According to r2SCAN, SnHgZn2S4 (I-42m) (-3% biaxial strain in the (001) plane, other dimensions held) (remark: doubtful) has a me* of 0.51 m₀. According to LDA, PbGe₃ (P4̄m2) has a bulk elastic modulus of 55 GPa. At the HSE06 level, CoIn (Pm3̄m) shows a calculated bandgap energy of 0.00 eV. According to PBEsol+DMFT, Na2LiTiCl6 (P-3m1) has a maximum PM-phase persistent d-shell moment of 0.992 Bohr magnetons and a maximum equal-time d-shell moment of 1.390 Bohr magnetons. At the SCAN+rVV10 level, Cu₂HgSnSe₄ (Amm2) shows a near-Fermi-level density of states (DOS, window half-width ≈ 0.4 eV) of 0.302 states/eV per atom. According to r2SCAN, β-Mo₂N (sheared by +2.4% between the [110] and [001] axes) has a calculated bandgap energy of 0.00 eV. Experiment gives unstrained Mo2N (phase not stated) a band gap of 0 eV (a metal, no gap). At the HSE06 level, BiTe (F-43m) (remark: doubtful: it includes the strain energy of another functional's geometry) shows a ΔE relative to the B1 phase of 306.1 meV per atom. At the PBEsol level, Co₅GaAl₄ (P4/mmm) shows a lowest q = 0 optical phonon frequency ν_opt (minus sign if imaginary) of 101.4 1/cm. According to MACE-MPA-0 (machine-learned potential), PdPtCu₂O₄ (P2/m) has a formation energy of -0.50 eV/atom. At the WC level, BaVSbO₆ (P312) shows a hole eff. mass (directional harmonic avg.) of 1.953 m₀. At the r2SCAN level, EuMg₅ (F4̄3m) shows a near-Fermi-level density of states (DOS, window half-width ≈ 0.2 eV) of 0.883 states/eV per atom, a DOS spin polarization near EF of 36.37 %, a maximum spin magnetic moment on a single atom of 6.590 Bohr magnetons and a total-energy difference E − E_P6/mmm of 25.69 meV per atom. According to r2SCAN, Cr₂Ru (P3̄m1) (remark: doubtful) has a V/N of 13.2 Å³ per atom. According to HSE06, TiCr₂TaC₂ (P6₃/mmc) has a calculated bandgap energy of 0.00 eV. According to r2SCAN-L, HfNi₃Si₄ (Pm) has a formation energy of -0.35 eV/atom. At the vdW-DF3-opt2 level, NbTa3B4 (Pmm2) shows a near-Fermi-level density of states (DOS, window half-width ≈ 0.2 eV) of 0.215 states/eV per atom. According to r2SCAN, rocksalt VN (remark: without LO-TO splitting) has an ω_max(Γ) of 381 1/cm. At the HSEsol level, Fe₄Ir₂GaGe (P4̄m2) shows a near-Fermi-level density of states (DOS, window half-width ≈ 0.2 eV) of 0.287 states/eV per atom, a DOS spin polarization near EF of 5.13 % and a maximum spin magnetic moment on a single atom of 3.320 Bohr magnetons. At the PBEsol level, Cs₂MgGe (Cmcm) shows a V/N of 40.7 Å³ per atom. According to PBEsol, CuAlS₂ (Cm) has a V/N of 18.2 Å³ per atom. As measured, CuAlS2 (I-42d) has a volume of 18.57 Å³/atom (diffraction). At the HSE06 level, anatase TiO₂ (-1% uniaxial strain parallel to [100]) shows an absorption edge at α = 10 μm⁻¹ of 4.246 eV, a n(589 nm) of 2.262, an absorption index k at 589 nm of 0.000 and a n(193 nm) of 2.208. Measurements on unstrained TiO2 (anatase, I41/amd) find a refractive index of 2.49 (at 589 nm, bulk). According to B3LYP, BaGaBO₄ (Pnma) has a calculated lowest direct bandgap of 5.820 eV. At the HSE12 level, TaAuGa₂ (P4/mmm) shows a near-Fermi-level density of states (DOS, window half-width ≈ 0.2 eV) of 0.200 states/eV per atom and an avg. Fermi velocity vF of 8.319 10⁵ m/s. According to PBEsol, Rh₂Ni₃ (Immm) ((001) plane strained biaxially by -0.75%) has a cell parameter a of 2.582 Å, a b-axis lattice constant of 3.484 Å, a unit-cell edge length c of 12.91 Å, a mass per unit volume of 10.92 g cm⁻³, a mean nearest-neighbour (NN) spacing of 2.515 Å and a shortest Ni nearest-neighbour distance of 2.494 Å. According to r2SCAN+SOC, Ti₆SnBi₂ (P6̄2m) has a V/N of 19.8 Å³ per atom.